Computed values

MgTi2O5 (magnesium dititanate) (C2/c) / hybrid DFT (HSE06) / calculated least direct gap: 4.50 eV [experiment: MgTi2O5 (Cmcm): band gap = 3.6 eV (298 K)]
sanmartinite (zinc tungsten oxide) / DFT (r2SCAN) / volume: 11.0 Å³ per atom [experiment: volume = 11.07 Å³/atom (293 K, diffraction)]
MnNbPd6 (P4/mmm) / DFT (r2SCAN) / formation energy: -0.40 eV per atom
CdNi4Yb (F-43m) / DFT (r2SCAN) / volume: 14.0 Å³ per atom
ScTi4N5 (I4/m), spin-orbit: if heavy / r²SCAN with the coupling to phonons / Sommerfeld coefficient γ in r2SCAN, with any correction for spin-orbit coupling: 16.50 mJ/(mol K²)
MgGeN2 (I-42d) / DFT (r2SCAN) / bulk modulus: 164 GPa
GeS3Sc4 (I4/mmm) / DFT (r2SCAN) / shear modulus: 66 GPa / Young's modulus: 163 GPa
Dy2Se2S (Pnma), (101) surface / r²SCAN+rVV10 (remark: 4f levels left out) / ionization potential: 6.19 eV
Pr12Ni6Ge (Im-3), (211) surface, no spin / DFT (r2SCAN) / surface energy: 0.93 J/m²
AlMnO5Sn (Pnnm) / r²SCAN+U / volume: 13.6 Å³ per atom
AlOs2Ta (Fm-3m) / DFT (r2SCAN) / bulk modulus: 291 GPa
BiS3Sb2 (P-3m1) / rev-vdW-DF2 / formation energy: -0.27 eV per atom
LaHg2 (P6/mmm) / r²SCAN+D4 / bulk modulus: 59 GPa
MgRb2Te2 (Ibam) / hybrid DFT (HSE06) / calculated least direct gap: 3.23 eV / calculated band gap with spin-orbit coupling: 2.97 eV
CrO6P2 (C2/c) / r²SCAN+U / formation energy: -2.31 eV per atom
Nd2O4 (C2/m) / hybrid DFT (HSE06) / lattice thermal conductivity in its best direction at 300 K by the Boltzmann equation in HSE06: 11.13 W/(m K)
(1 0 0)-oriented Mn2Pd9Sc surface (P4/mmm) / DFT (r2SCAN) / surface energy: 1.71 J/m²
(NH4)2TiF6 (P-3m1), element: N, hole: whole / r²SCAN, with a whole hole / first inflection of the N K edge with a whole hole: 405.0 eV / first peak of the N K edge with a whole hole: 405.5 eV / cross-section at the first peak of the N K edge with a whole hole: 7.739 Mb / tallest peak of the N K edge with a whole hole: 405.5 eV
N6ThY8 (R-3) / DFT (r2SCAN) / net magnetic moment: 0.00 μB per atom
As3FO12Sr5 apatite / DFT (r2SCAN) / volume: 15.3 Å³ per atom [experiment: volume = 15.22 Å³/atom (294 K, diffraction)]
kesterite Cu2SiTe4Zn / DFT (r2SCAN) (remark: without LO-TO splitting) / highest zone-center phonon frequency: 333 cm⁻¹
β-SrSi2 (I41/amd) / r²SCAN with the coupling to phonons / Sommerfeld coefficient γ in r2SCAN, with any correction for spin-orbit coupling: 2.75 mJ/(mol K²)
chalcopyrite As2BeSn, gap: own, wavelength: 2000, thickness: 500 / r²SCAN with independent particles and r²SCANh's gap, at 2000 nm / refractive index at 2000 nm, if that lies below the direct gap: 3.289 / birefringence at 2000 nm, if that lies below the direct gap: 0.145
CsInTe2 (I4/mcm) / DFT (r2SCAN) / density: 5.15 g/cm³ / cohesive energy: 2.83 eV/atom